Relaxed structures from a DFT study of a vacancy on N's site in InN (P63mc)

They can include metastable forms, forms that only their symmetry keeps from distorting, and reference structures, such as a clean host or a free molecule. Many lattices were held, and may come from another functional.

A supercell with the defect (36 In and 35 N atoms, charge +1), relaxed in r2SCAN:
71
Lattice="10.6553 0 0 5.3277 9.2278 0 0 0 11.4581" pbc="T T T"
N 3.533 2.048 2.161
N 7.115 2.048 2.16
N 5.324 5.123 2.154
N 8.883 5.11 2.161
N 12.421 5.11 2.16
N 7.092 8.212 2.16
N 10.652 8.199 2.156
N 14.211 8.212 2.161
In 1.763 1.027 2.848
In 8.883 1.026 2.849
In 10.651 4.089 2.848
In 5.324 1.015 2.857
In 3.553 4.101 2.86
In 7.094 4.101 2.86
In 5.324 7.168 2.86
In 8.881 7.178 2.857
In 12.421 7.177 2.857
N 1.767 1.035 5.007
N 5.331 1.028 5.024
N 8.895 1.035 5.008
N 3.556 4.105 5.026
N 7.107 4.104 5.026
N 10.659 4.089 5.008
N 5.331 7.179 5.026
N 8.883 7.18 5.024
N 12.435 7.18 5.024
In 3.556 2.057 5.715
In 7.106 2.057 5.716
In 10.659 2.054 5.744
In 5.331 5.13 5.722
In 8.88 5.129 5.716
In 12.437 5.129 5.716
In 7.105 8.204 5.716
In 10.659 8.206 5.722
In 14.213 8.204 5.715
N 3.543 2.045 7.889
N 7.104 2.044 7.89
N 10.652 2.047 7.909
N 5.324 5.123 7.891
N 8.881 5.12 7.889
N 12.422 5.121 7.89
N 7.101 8.205 7.89
N 10.652 8.199 7.892
N 14.204 8.205 7.889
In 1.774 1.021 8.587
In 5.323 1.022 8.576
In 8.874 1.021 8.587
In 3.548 4.098 8.576
In 7.1 4.098 8.576
In 10.651 4.1 8.587
In 5.324 7.174 8.576
In 8.876 7.174 8.576
In 12.427 7.175 8.576
N 1.772 1.032 10.78
N 5.331 1.028 10.754
N 8.89 1.033 10.78
N 3.555 4.103 10.751
N 7.108 4.104 10.751
N 10.659 4.096 10.78
N 5.331 7.181 10.751
N 8.883 7.18 10.754
N 12.435 7.18 10.754
In 3.563 2.06 11.442
In 7.099 2.061 11.441
In 10.659 2.054 11.436
In 5.331 5.13 11.436
In 8.874 5.134 11.442
In 12.444 5.134 11.441
In 7.106 8.196 11.441
In 10.659 8.206 11.44
In 14.212 8.196 11.442

A supercell with the defect (96 In and 95 N atoms, charge +1), relaxed in r2SCAN:
191
Lattice="14.2071 0 0 7.1036 12.3037 0 0 0 17.1871" pbc="T T T"
N 7.103 2.05 2.16
N 3.527 2.051 2.159
N 10.68 2.051 2.159
N 5.326 5.125 2.157
N 8.88 5.125 2.157
N 12.442 5.107 2.16
N 15.972 5.105 2.158
N 7.103 8.203 2.157
N 10.655 8.202 2.16
N 14.207 8.2 2.158
N 17.758 8.202 2.16
N 8.868 11.298 2.16
N 12.43 11.279 2.159
N 15.985 11.279 2.158
N 19.547 11.299 2.159
In 1.759 1.034 2.846
In 12.452 1.037 2.844
In 14.207 4.085 2.848
In 5.325 1.021 2.853
In 8.882 1.022 2.853
In 3.557 4.104 2.857
In 7.103 4.103 2.854
In 10.649 4.105 2.856
In 5.329 7.176 2.854
In 8.879 7.177 2.854
In 12.434 7.178 2.854
In 15.978 7.177 2.853
In 7.104 10.246 2.856
In 10.658 10.255 2.853
In 14.207 10.252 2.853
In 17.757 10.256 2.853
N 1.761 1.034 5.005
N 5.324 1.027 5.021
N 8.883 1.026 5.021
N 12.445 1.034 5.004
N 3.552 4.102 5.023
N 7.104 4.102 5.025
N 10.655 4.102 5.023
N 14.207 4.086 5.007
N 5.328 7.178 5.025
N 8.88 7.178 5.025
N 12.433 7.175 5.023
N 15.982 7.175 5.022
N 7.104 10.253 5.023
N 10.654 10.257 5.023
N 14.208 10.254 5.024
N 17.762 10.257 5.022
In 3.553 2.054 5.715
In 7.104 2.052 5.717
In 10.655 2.054 5.714
In 14.207 2.051 5.747
In 5.33 5.128 5.721
In 8.878 5.128 5.721
In 12.428 5.127 5.716
In 15.987 5.127 5.716
In 7.104 8.201 5.721
In 10.656 8.203 5.718
In 14.208 8.204 5.72
In 17.76 8.203 5.717
In 8.878 11.277 5.714
In 12.432 11.279 5.719
In 15.983 11.279 5.719
In 19.538 11.277 5.714
N 3.546 2.048 7.884
N 7.102 2.049 7.888
N 10.658 2.048 7.884
N 14.206 2.05 7.905
N 5.325 5.125 7.891
N 8.88 5.125 7.892
N 12.434 5.123 7.885
N 15.978 5.123 7.885
N 7.102 8.203 7.891
N 10.655 8.202 7.889
N 14.206 8.201 7.89
N 17.757 8.202 7.888
N 8.878 11.282 7.884
N 12.43 11.278 7.89
N 15.983 11.278 7.89
N 19.534 11.282 7.884
In 1.777 1.023 8.593
In 5.326 1.025 8.581
In 8.879 1.025 8.581
In 12.427 1.023 8.593
In 3.549 4.099 8.582
In 7.102 4.1 8.582
In 10.656 4.099 8.583
In 14.206 4.104 8.593
In 5.326 7.177 8.582
In 8.879 7.177 8.582
In 12.43 7.176 8.582
In 15.982 7.176 8.582
In 7.102 10.254 8.582
In 10.654 10.253 8.581
In 14.206 10.252 8.582
In 17.758 10.253 8.581
N 1.776 1.026 10.764
N 5.327 1.027 10.755
N 8.881 1.027 10.755
N 12.432 1.026 10.764
N 3.55 4.101 10.757
N 7.104 4.101 10.755
N 10.658 4.101 10.757
N 14.208 4.102 10.764
N 5.328 7.178 10.755
N 8.881 7.178 10.755
N 12.432 7.176 10.756
N 15.984 7.176 10.756
N 7.104 10.256 10.755
N 10.655 10.255 10.754
N 14.208 10.254 10.755
N 17.761 10.255 10.754
In 7.104 2.051 11.444
In 5.328 5.128 11.443
In 8.88 5.128 11.443
In 7.104 8.203 11.443
In 10.656 8.204 11.444
In 14.208 8.203 11.445
In 17.759 8.203 11.444
In 8.88 11.277 11.45
In 12.432 11.279 11.444
In 15.984 11.279 11.444
In 19.535 11.277 11.45
In 3.554 2.051 11.45
In 10.654 2.052 11.45
In 14.208 2.051 11.451
In 12.431 5.128 11.451
In 15.984 5.128 11.451
N 3.549 2.049 13.629
N 7.102 2.049 13.619
N 10.656 2.049 13.628
N 14.206 2.049 13.631
N 5.327 5.125 13.618
N 8.879 5.126 13.618
N 12.432 5.125 13.629
N 15.98 5.124 13.629
N 7.103 8.201 13.617
N 10.655 8.202 13.619
N 14.206 8.201 13.62
N 17.757 8.201 13.619
N 8.879 11.279 13.628
N 12.43 11.277 13.619
N 15.982 11.278 13.619
N 19.534 11.278 13.627
In 1.775 1.023 14.308
In 5.329 1.023 14.308
In 8.876 1.023 14.308
In 12.43 1.024 14.307
In 3.554 4.102 14.308
In 7.103 4.1 14.305
In 10.651 4.102 14.308
In 14.206 4.1 14.309
In 5.327 7.176 14.305
In 8.878 7.176 14.305
In 12.43 7.179 14.309
In 15.982 7.179 14.308
In 7.103 10.248 14.308
In 10.657 10.25 14.309
In 14.206 10.252 14.306
In 17.755 10.251 14.308
N 1.769 1.03 16.505
N 5.327 1.026 16.485
N 8.882 1.026 16.485
N 12.438 1.03 16.503
N 3.554 4.103 16.484
N 7.105 4.101 16.481
N 10.655 4.103 16.484
N 14.208 4.092 16.507
N 5.328 7.178 16.481
N 8.882 7.179 16.481
N 12.434 7.177 16.486
N 15.983 7.177 16.485
N 7.105 10.252 16.484
N 10.657 10.255 16.486
N 14.209 10.254 16.481
N 17.76 10.255 16.485
In 14.207 2.05 17.158
In 3.56 2.057 17.168
In 7.104 2.053 17.171
In 10.648 2.057 17.168
In 5.332 5.13 17.169
In 8.876 5.13 17.17
In 12.423 5.132 17.171
In 15.993 5.131 17.168
In 7.105 8.199 17.17
In 10.655 8.203 17.173
In 14.208 8.206 17.172
In 17.761 8.202 17.171
In 8.88 11.269 17.171
In 12.434 11.278 17.172
In 15.982 11.278 17.172
In 19.536 11.269 17.169

A supercell with the defect (36 In and 35 N atoms, charge +1), relaxed in HSE06 with r2SCAN's correction to the forces for the k-mesh:
71
Lattice="10.6243 0 0 5.3121 9.2009 0 0 0 11.4247" pbc="T T T"
N 3.522 2.042 2.155
N 7.096 2.043 2.154
N 5.308 5.108 2.151
N 8.856 5.096 2.155
N 12.384 5.095 2.154
N 7.071 8.187 2.154
N 10.621 8.175 2.151
N 14.171 8.189 2.155
In 1.769 1.018 2.846
In 5.309 1.013 2.848
In 8.849 1.019 2.847
In 10.62 4.091 2.847
In 8.855 7.157 2.849
In 12.386 7.156 2.848
In 3.542 4.089 2.852
In 7.074 4.089 2.852
In 5.308 7.147 2.852
N 1.763 1.031 4.997
N 5.315 1.025 5.009
N 8.868 1.032 4.997
N 3.545 4.092 5.012
N 7.086 4.092 5.012
N 10.628 4.079 4.997
N 5.316 7.158 5.012
N 8.857 7.158 5.009
N 12.399 7.159 5.009
In 10.628 2.048 5.723
In 3.547 2.051 5.7
In 7.084 2.051 5.701
In 5.315 5.115 5.705
In 8.852 5.115 5.7
In 12.403 5.115 5.701
In 7.085 8.178 5.701
In 10.628 8.182 5.705
In 14.171 8.178 5.7
N 3.535 2.04 7.867
N 7.082 2.039 7.867
N 10.621 2.042 7.885
N 5.309 5.109 7.869
N 8.853 5.107 7.867
N 12.389 5.108 7.868
N 7.08 8.179 7.868
N 10.621 8.176 7.869
N 14.162 8.179 7.867
In 1.771 1.017 8.555
In 5.308 1.018 8.553
In 8.846 1.017 8.555
In 3.538 4.087 8.552
In 7.079 4.086 8.552
In 10.62 4.091 8.556
In 5.309 7.153 8.552
In 8.851 7.153 8.553
In 12.391 7.154 8.553
N 1.769 1.027 10.744
N 5.315 1.025 10.725
N 8.862 1.028 10.744
N 3.544 4.091 10.721
N 7.086 4.092 10.721
N 10.628 4.087 10.744
N 5.315 7.159 10.722
N 8.856 7.159 10.724
N 12.399 7.159 10.725
In 10.628 2.048 11.368
In 3.552 2.054 11.408
In 7.079 2.054 11.408
In 5.315 5.115 11.406
In 8.848 5.118 11.408
In 12.408 5.118 11.408
In 7.084 8.172 11.408
In 10.627 8.182 11.408
In 14.171 8.173 11.408

A supercell with the defect (36 In and 35 N atoms, charge +1), relaxed in PBEsol with r2SCAN's correction to the forces for the k-mesh:
71
Lattice="10.6145 0 0 5.3072 9.1924 0 0 0 11.4318" pbc="T T T"
N 5.304 5.103 2.148
N 10.611 8.167 2.149
N 3.52 2.04 2.155
N 7.087 2.04 2.153
N 8.848 5.091 2.154
N 12.373 5.09 2.153
N 7.065 8.179 2.154
N 14.157 8.179 2.155
In 1.753 1.024 2.84
In 8.85 1.023 2.841
In 10.61 4.068 2.84
In 5.303 1.01 2.852
In 3.539 4.085 2.854
In 7.067 4.085 2.855
In 5.303 7.14 2.854
In 8.847 7.15 2.853
In 12.372 7.148 2.852
N 1.76 1.032 4.993
N 5.31 1.025 5.012
N 8.861 1.032 4.994
N 3.542 4.089 5.014
N 7.08 4.089 5.014
N 10.618 4.074 4.993
N 5.312 7.152 5.013
N 8.849 7.152 5.012
N 12.388 7.153 5.012
In 3.541 2.049 5.702
In 7.08 2.049 5.704
In 10.618 2.046 5.73
In 5.311 5.111 5.71
In 8.847 5.11 5.704
In 12.389 5.109 5.704
In 7.078 8.174 5.703
In 10.618 8.175 5.71
In 14.158 8.173 5.703
N 3.529 2.036 7.869
N 7.078 2.036 7.871
N 10.611 2.04 7.887
N 5.304 5.104 7.872
N 8.848 5.1 7.87
N 12.374 5.101 7.87
N 7.073 8.174 7.87
N 10.611 8.168 7.872
N 14.149 8.174 7.869
In 1.766 1.019 8.57
In 5.303 1.018 8.558
In 8.842 1.018 8.571
In 3.534 4.083 8.557
In 7.073 4.082 8.557
In 10.61 4.082 8.571
In 5.304 7.147 8.557
In 8.842 7.147 8.558
In 12.38 7.147 8.558
N 5.311 1.025 10.727
N 3.542 4.088 10.723
N 7.081 4.089 10.724
N 5.311 7.153 10.724
N 8.849 7.153 10.727
N 12.388 7.153 10.727
N 1.765 1.028 10.755
N 8.857 1.029 10.756
N 10.619 4.079 10.756
In 10.619 2.046 11.426
In 3.549 2.053 11.417
In 7.072 2.054 11.416
In 5.311 5.111 11.412
In 8.84 5.114 11.417
In 12.397 5.114 11.416
In 7.079 8.165 11.416
In 10.618 8.175 11.415
In 14.158 8.165 11.417
